When InAl2N3 (No. 156) (+2.25% biaxial strain in (10-10), no Poisson relaxation) is calculated with HISS, the calculated smallest direct gap is 2.639 eV.
When CaRu2GeAs (No. 107) (+0.5% (100) biaxial strain) is calculated with r2SCAN meta-GGA, the density of states within about 0.2 eV of the Fermi level is 0.514 states/eV per atom, the energy relative to the unstrained cell is 0.553 meV/atom and the mean in-plane stress, positive in tension is 0.977 GPa.
When ScSn (No. 63) is calculated with BEEF-vdW (remark: without LO-TO splitting), the top optical phonon is 221 cm-1.
When MgSi (Cmcm) is calculated with SevenNet-0 (machine-learned potential), the volume is 18.8 Å³/atom.
We ran AM05 on VFeCoSn (No. 216) and found that its bulk modulus is 206 GPa.
We ran r2SCAN meta-GGA on Ba2La2O2S3 (No. 12) and found that its energy of formation is -2.86 eV/atom.
When Sc4NbTe4 (No. 12) is calculated with HSE06 hybrid DFT, the density of states within about 0.2 eV of the Fermi level is 0.445 states/eV per atom.
When LiAlC2O6 (No. 148) is calculated with DFT (PBEsol), the energy of formation is -2.04 eV/atom.
When TaAu (No. 123) (same cell size and shape as TaPt) is calculated with HISS, the lowest optical phonon at the zone centre (negative if imaginary) is 131.7 cm⁻¹.
We ran LAK on CuPbSb (No. 198) (remark: doubtful: it includes the strain energy of another functional's geometry) and found that its energy of formation is 0.19 eV/atom.
We ran DFT (PBEsol) on RbLiTe (P4/nmm) and found that its lowest optical phonon at the zone centre (negative if imaginary) is 58.27 cm⁻¹, its mean electronic relative permittivity is 4.602, its mean lattice thermal conductivity at 300 K is 1.887 W/(m K), its lattice thermal conductivity across the c axis at 300 K is 2.320 W/(m K), its lattice thermal conductivity along the c axis at 300 K is 1.020 W/(m K) and its mean lattice thermal conductivity at 300 K with a single isotope of each element is 1.936 W/(m K).
We ran HSE06 hybrid DFT on Cs2Li4Br5Cl (No. 121) (at p = 1.5 GPa) and found that its volume is 27.5 Å³/atom.
When ordered Ba3Si0.5Ge0.5O (No. 44) (at p = 2 GPa) is calculated with HSE06 hybrid DFT, the lowest optical phonon at the zone centre (negative if imaginary) is 11.34 cm⁻¹.
We ran OFR2 on FeAu (No. 129) (remark: doubtful: it includes the strain energy of another functional's geometry) and found that its energy of formation is 0.08 eV/atom.
When BaZnAsI (R-3m) is calculated with r²SCAN+D3(BJ), the calculated smallest direct gap is 0.585 eV.
When YRuAl2 (No. 63) is calculated with HSE06 hybrid DFT, the energy of formation is -0.69 eV/atom.
When WRuCu2 (I-4m2) is calculated with DFT (PBEsol), the bulk modulus is 260 GPa.
We ran DFT-LDA on BaHfSb2 (No. 12) and found that its calculated band gap is 0.00 eV.
When lutetium phosphate (No. 125) is calculated with DFT (PBEsol), the energy of formation is -2.93 eV/atom. Measurements on LuPO4 (I41/amd) find a formation enthalpy of -1956 kJ/mol (powder, 298.15 K, oxide-melt solution calorimetry).
When MgTiIrAl (F-43m) (+2.4% biaxial strain in the (001) plane, other dimensions held) is calculated with HSE06 hybrid DFT, the calculated smallest direct gap is 1.719 eV.
We ran DFT (PBEsol) on Be4TeO3 (No. 215) and found that its volume is 10.2 Å³/atom.
When ordered In0.25Al0.75P0.5As0.5 (No. 38) (uniaxial strain ∥ [100]: +1.2%) is calculated with HSE06 hybrid DFT, the calculated smallest direct gap is 1.998 eV.
We ran MACE-MPA-0+D3(BJ) (machine-learned potential) on HfZr2S3Se3 (No. 156) and found that its bulk modulus is 40 GPa.
We ran DFT (PBEsol) on BaCaAuP (F-43m) and found that its elastic constant C44 is 10.66 GPa, its Poisson's ratio (Hill average) is 0.338, its longitudinal speed of sound in a polycrystal is 3.379 km/s, its transverse speed of sound in a polycrystal is 1.671 km/s and its elastic Debye temperature is 189.0 K.